Computed values

crystal, space group, system, functional, remark, result, expt.
FeO, Fm-3m, no spin, r²SCAN+U, -, V/N 8.7 Å³/atom, "FeO (Fm-3m): volume = 10.12 Å³/atom (298 K, diffraction)"
Na₄Ni₃Ir₅B₈, P2, -, DFT (r2SCAN), -, E_form -0.28 eV atom⁻¹, -
Ta₂VO₄, Pnnm, -, DFT (r2SCAN), -, bulk modulus B0 191 GPa, -
LiNiO2, C2/m, -, DFT (r2SCAN), the magnetic order is undecided, maximum local magnetic moment 0.82 μB; μ_0M_s 0.00 T; FM stabilisation energy against the most favourable competing order -1 meV per magnetic atom, -
Li₂BaSrH₆, Fm-3m, -, DFT (r2SCAN), -, V/N 11.9 Å³/atom, -
BaLaAlTiO6, R3m, -, DFT (r2SCAN), -, net magnetization 0.00 Bohr magnetons per atom, -
GdPd₂Pt₂, Cmmm, -, DFT (r2SCAN), -, V/N 17.0 Å³/atom, -
Rb₂KFeF₆, C2/m, -, hybrid DFT (HSE06), -, calculated min. direct gap 6.43 eV; volumetric mass density 3.53 g/cc, -
ZnCoS₂, P3m1, -, DFT (r2SCAN), -, volumetric mass density 4.13 g/cc; E_coh per atom 3.75 eV atom⁻¹, -
CuVF₆, P4/mmm, -, r²SCAN+U, -, V/N 15.2 Å³/atom, -
GdNiPtZn₃, R3m, -, r²SCAN+rVV10, -, net magnetization 0.00 Bohr magnetons per atom, -
Ti4B5O, Cmcm, -, DFT (r2SCAN), -, modulus of elasticity in shear 209 GPa; Young's modulus of elasticity 489 GPa, -
LaO(OH), P2₁, -, r²SCAN+rVV10, -, V/N 13.1 Å³/atom, -
CsTlIn₂Te₄, I422, element: Tl, "PBEsol, harmonic", -, "lowest Γ-point optical phonon frequency (PBEsol, negative if imaginary) -5 cm-1; PBEsol maximum zone-center phonon frequency without the nonanalytic term 181 cm-1; min ωph(q) over cell-doubling q (PBEsol, < 0 if imaginary) -11 cm-1; most negative phonon frequency (PBEsol, 0 if no imaginary modes) -11 cm-1; maximum phonon frequency (PBEsol) 182 cm-1", -
HfSn₂O₆, P-31m, -, r²SCANh, -, calculated min. direct gap 4.71 eV; volumetric mass density 7.88 g/cc; energy above the lowest-energy combination of other phases 98 meV per atom, -
Sr4ZnCrO4(CO3)2, C2, -, r²SCAN+U+rVV10, -, maximum local magnetic moment 2.90 μB; μ_0M_s 0.00 T; FM stabilisation energy against the most favourable competing order -7 meV per magnetic atom, -